First-principles data

Task: estimate the GGA-PBE result for CrCo4Al3 (Im-3m, #229).
Answer: formation energy -0.39 eV per atom

Task: estimate the r2SCAN meta-GGA result for Li2GeTeO6 (C2, #5).
Answer: calculated bandgap energy 3.88 eV
Measurements on Li2GeTeO6 (R3) find a band gap of 4.65 eV (powder, diffuse reflectance).

Q: What does r2SCAN+rVV10 give for CaCO3 (P-1)?
A: The average volume per atom is 11.7 Å3/atom.
In experiments on CaCO3 (P-1), the volume is 11.35 Å³/atom (293 K, diffraction).

Task: estimate the r2SCAN meta-GGA result for Ba2HgTl3 (P3m1).
Answer: average volume per atom 34.4 Å3/atom

Task: estimate the r2SCAN with spin-orbit coupling in second variation result for elpasolite Rb2KCrF6.
Answer: orbital moment mL of the most magnetic atom calculated with r²SCAN -0.025 μ_B

Task: estimate the r2SCAN meta-GGA result for SrZrN2 (R-3m, #166) (non-spin-polarized).
Answer: average volume per atom 14.6 Å3/atom

Q: What does r2SCAN meta-GGA give for Th2ReOs3 (Cmcm, #63)?
A: The formation energy is -0.26 eV per atom.

Task: estimate the r2SCAN meta-GGA result for MnAlO3 (Pna2_1, #33).
Answer: density 4.36 g/cm^3, energy above the convex hull of competing phases 52 meV/atom and cohesive energy (E_coh) 5.71 eV per atom

Q: What does r2SCAN meta-GGA give for NaAlC (P6_3/mmc, #194)?
A: The average volume per atom is 15.1 Å3/atom.

Q: What does HSE06 hybrid DFT give for rubidium dititanate (Rb2Ti2O5) (C2/m, #12)?
A: The calculated bandgap energy is 5.14 eV.

Q: What does r2SCAN meta-GGA give for NaCu4S4 (P-3m1, #164)?
A: The formation energy is -0.43 eV per atom.

Q: What does r2SCAN meta-GGA give for CoNi5Ga (Cm, #8)?
A: The formation energy is -0.11 eV per atom.

Q: What does r2SCANh give for tetragonal cesium pertechnetate?
A: The average volume per atom is 21.2 Å3/atom.

Q: What does r2SCAN+U give for NiFe3O5F (P2_1/c, #14)?
A: The maximum magnetic moment on an individual atom is 3.88 μ_B, the magnetic polarization J is 0.00 T and the energy of the lowest non-ferromagnetic order relative to the ferromagnetic state is -197 meV per magnetic atom.

Task: estimate the GGA-PBE result for spinel MgV2O4 (Fd-3m).
Answer: formation energy -2.40 eV per atom

Q: What does r2SCAN meta-GGA give for Rb2AgBrF8 (Immm, #71)?
A: The formation energy is -1.83 eV per atom.

Q: What does r2SCAN+U give for Ni19O21 (C2/m, #12)?
A: The average volume per atom is 9.4 Å3/atom.

Task: estimate the r2SCAN meta-GGA result for Ca2Co3O8 (R-3m, #166) (remark: the magnetic order is undecided).
Answer: net magnetization 0.23 Bohr magnetons per atom

Task: estimate the r2SCAN meta-GGA result for ScZrBe4 (F-43m, #216).
Answer: bulk elastic modulus 98 GPa

Q: What does r2SCAN meta-GGA give for Cs2MgMn2Te4 (P4_2/nnm, #134)?
A: The maximum magnetic moment on an individual atom is 4.35 μ_B, the magnetic polarization J is 0.00 T and the energy of the lowest non-ferromagnetic order relative to the ferromagnetic state is -70 meV per magnetic atom.

Q: What does r2SCAN meta-GGA give for AuAl2 (I4/mcm)?
A: The formation energy is -0.17 eV per atom.
When AuAl2 (α) is measured, the formation enthalpy is -126.4 kJ/mol.

Task: estimate the r2SCAN meta-GGA result for scheelite-type sodium bismuth tungstate (I-4, #82).
Answer: average volume per atom 13.2 Å3/atom

Task: estimate the HSE06 hybrid DFT result for CaGe3Se4 (Pm).
Answer: calculated bandgap energy 0.98 eV

Q: What does GGA-PBE give for RhSn4 (I4/mmm, #139)?
A: The density is 7.60 g/cm^3, the energy above the convex hull of competing phases is 66 meV/atom, the cohesive energy (E_coh) is 3.87 eV per atom and the total density of states (TDOS) at EF is 0.42 per eV per atom.

Task: estimate the r2SCAN meta-GGA result for ZnAl2SiP4 (I-4, #82).
Answer: density 2.86 g/cm^3, energy above the convex hull of competing phases 16 meV/atom and cohesive energy (E_coh) 3.92 eV per atom

Q: What does HSEsol give for LaSeBr (R-3m, #166)?
A: The formation energy is -2.21 eV per atom.

Task: estimate the r2SCAN meta-GGA result for Sc2TiFeRu4 (I4_1/amd, #141).
Answer: average volume per atom 14.9 Å3/atom

Q: What does HSE06 hybrid DFT give for LiBiCuO4 (Imma, #74)?
A: The calculated min. direct gap is 1.82 eV.

Q: What does r2SCAN meta-GGA give for GdPtAl2 (Cmcm, #63)?
A: The formation energy is -1.03 eV per atom.

Q: What does HSE06 hybrid DFT give for K4BeSb2 (R-3m)?
A: The calculated min. direct gap is 1.62 eV, the density is 2.38 g/cm^3 and the energy above the convex hull of competing phases is -12 meV/atom.

Task: estimate the r2SCAN+U result for Na5Tl3Fe2O10 (C2/m, #12) (remark: the magnetic order is undecided).
Answer: maximum magnetic moment on an individual atom 3.99 μ_B, magnetic polarization J 0.47 T and energy of the lowest non-ferromagnetic order relative to the ferromagnetic state 0.0 meV per magnetic atom

Q: What does GGA-PBE give for Y8P3I8 (R-3m)?
A: The formation energy is -1.43 eV per atom.